1. CdHg<sub>2</sub>S<sub>6</sub>Zn<sub>3</sub> [P3m1]: hybrid DFT (HSE06) computed widest gap near the Fermi level 1.380 eV, computed gap between filled and empty levels 1.380 eV
2. Li<sub>3</sub>O<sub>4</sub>Ta [P2/c], substitutional N on the O site (5-fold site), 1 of 16 replaced: DFT (PBEsol) (remark: doubtful) computed widest gap near the Fermi level 3.200 eV [measured: undoped Li3O4Ta (alloy, Fm-3m): band gap 4.65 eV]
3. chalcopyrite AgAlS2 [I-42d]: hybrid DFT (HSE06) computed widest gap near the Fermi level 3.178 eV, computed gap between filled and empty levels 3.178 eV [measured: band gap 3.13 eV (single crystal, room-temperature gap)]
4. O<sub>6</sub>RuY<sub>3</sub> [R-3], neutral vacancy on the Ru sublattice (site 2 of 2), supercell size: 40 atoms: r2SCAN0 (remark: doubtful) computed widest gap near the Fermi level 1.754 eV, computed gap between filled and empty levels 0.000 eV, net spin moment of the cell 2 μB, largest spin moment on one atom 1.177 μB
5. Cd<sub>4</sub>HgMgS<sub>6</sub> [Cm]: PBEsol0 computed widest gap near the Fermi level 2.620 eV, computed gap between filled and empty levels 2.620 eV
6. Cl<sub>6</sub>LiNa<sub>2</sub>Tl [R3]: hybrid DFT (HSE06) (remark: doubtful) computed widest gap near the Fermi level 3.813 eV
7. I<sub>6</sub>In<sub>2</sub>RbY [R3], neutral vacancy on the In sublattice (site 2 of 2), supercell size: 30 atoms: hybrid DFT (HSE06) computed widest gap near the Fermi level 2.234 eV, computed gap between filled and empty levels 0.659 eV, net spin moment of the cell 1 μB, largest spin moment on one atom 0.344 μB
8. beta-ZnP2 [P21/c], Au substituting for P (site 4 of 4), 1 in 16: DD-r2SCANH computed widest gap near the Fermi level 0.618 eV, computed gap between filled and empty levels 0.618 eV [measured: undoped ZnP2 (P21/c): band gap 1.6 eV (a direct gap, at an unstated temperature, from exciton absorption spectra)]
9. zinc-blende HgSe, substitutional Co on the Hg site, 12.5% Co doping: HISS computed widest gap near the Fermi level 0.487 eV, computed gap between filled and empty levels 0.487 eV, net spin moment of the cell 3 μB, largest spin moment on one atom 2.683 μB [measured: undoped HgSe (F-43m): band gap 0.0 eV (zero-gap material)]
10. chalcopyrite CuInTe<sub>2</sub>, substitutional Bi on the Te site, 12.5% Bi doping: hybrid DFT (HSE06) computed widest gap near the Fermi level 0.349 eV, computed gap between filled and empty levels 0.000 eV [measured: undoped CuInTe2 (I-42d): band gap 0.95 eV]
11. Al<sub>2</sub>As<sub>3</sub>In [P3m1]: PBEsol0 computed widest gap near the Fermi level 2.233 eV, computed gap between filled and empty levels 2.233 eV
12. BaO<sub>5</sub>Se<sub>2</sub> [C2/c], neutral vacancy on the O sublattice (site 3 of 3), supercell size: 32 atoms: r2SCAN+D3(BJ) computed widest gap near the Fermi level 2.386 eV, computed gap between filled and empty levels 2.386 eV
13. GaP [P4<sub>2</sub>/mnm]: hybrid DFT (HSE06) computed widest gap near the Fermi level 1.879 eV, computed gap between filled and empty levels 1.879 eV [measured: GaP (phase not stated): band gap 2.26 eV (indirect, approximate)]
14. Ag<sub>3</sub>CuO<sub>2</sub> [R-3m], substitutional S on the O site, 1 of 8 replaced: LC-ωPBE computed widest gap near the Fermi level 6.678 eV, computed gap between filled and empty levels 6.678 eV
15. Cs2PdTe2 [Pbam], Au substituting for Pd, 1 in 8: optPBE-vdW computed widest gap near the Fermi level 0.620 eV, computed gap between filled and empty levels 0.000 eV
16. CuK<sub>2</sub>Sb [Cmcm]: optB88-vdW computed widest gap near the Fermi level 1.118 eV, computed gap between filled and empty levels 1.118 eV
17. orthorhombic LaO<sub>3</sub>Y, substitutional Ba on the Y site, 12.5% Ba doping: DFT (r2SCAN) computed widest gap near the Fermi level 4.082 eV, computed gap between filled and empty levels 0.510 eV
18. Bi<sub>4</sub>GeTe<sub>7</sub> [P-3m1]: BEEF-vdW computed widest gap near the Fermi level 0.623 eV, computed gap between filled and empty levels 0.623 eV [measured: band gap 0.21 eV (electrical resistivity)]
19. wurtzite-stannite Cu<sub>2</sub>S<sub>4</sub>SnZn: GAM computed widest gap near the Fermi level 0.828 eV, computed gap between filled and empty levels 0.528 eV
20. CsTe [Pbam], substitutional Ba on the Cs site, 12.5% Ba doping: hybrid DFT (HSE06) computed widest gap near the Fermi level 0.911 eV, computed gap between filled and empty levels 0.000 eV, net spin moment of the cell 1 μB, largest spin moment on one atom 0.141 μB
21. hexagonal GaTe: LAK computed widest gap near the Fermi level 0.642 eV, computed gap between filled and empty levels 0.642 eV [measured: GaTe (P63/mmc): smallest direct gap 1.45 eV (film, optical transmission)]
22. Cd<sub>5</sub>HgTe<sub>6</sub> [R3]: hybrid DFT (HSE06) computed widest gap near the Fermi level 1.232 eV, computed gap between filled and empty levels 1.232 eV
23. FeGeRuTi [F-43m], substitutional Si on the Ge site, 1 of 8 replaced: hybrid DFT (HSE06) computed widest gap near the Fermi level 1.330 eV, computed gap between filled and empty levels 1.330 eV
24. Cl<sub>3</sub>N<sub>3</sub>Ti [P-1]: RS-DDH computed widest gap near the Fermi level 4.499 eV, computed gap between filled and empty levels 4.499 eV